Calculated properties

Crystal	Space group	Case	Functional	Remark	Result	observed
hcp Hf	P63/mmc	-	PBEsol	-	unit-cell parameter a 3.154 Å; length of lattice vector c 4.997 Å	a = 3.2, c = 5.08 Å (hcp)
(10-10)-oriented PbSc₂ surface	P6₃/mmc	8.9 Å film	PBE	-	density of electronic states g(E) within roughly 0.2 eV on either side of the Fermi level 1.648 states/eV per atom	-
CuAu-ordered Ga2PAs	P-4m2	Se substituting for As, 25% Se	PBEsol	-	computed largest eigenvalue gap in the neighborhood of the Fermi level 0.520 eV; computed HOMO-LUMO energy gap ΔE_HL 0.000 eV	undoped Ga2PAs (alloy, F-43m): band gap 2.0 eV (300 K)
PbZn	P4/mmm	-	RPBE	doubtful: the cell and its end members may not have kept one structure	mixing enthalpy (reference states: Pb and Zn, both in space group Fm-3m) 199.0 meV atom⁻¹	-
(001)-oriented tetragonal molybdenum dioxide surface	-	4.7 Å film	RPBE	-	work function φ 2.67 eV	MoO2 (P21/c): work function 5.9 eV (photoemission spectroscopy)
Sn₂LiAs₂	-	(11-20) thin film, about 8 Å thick, with Zn for the outermost Sn	PBEsol	-	electron affinity χ 4.44 eV	-
BiScSb₂Te₆	-	neutral Te monovacancy (site 4 of 6) in a sheet, 20-atom cell, from the pure elements	PBEsol	-	defect formation enthalpy ΔH_f 1.93 eV	-
Sn₂TiS₃Se₃	R3	two-dimensional crystal, 3 layers	HSE06	doubtful	electron affinity χ 5.99 eV	-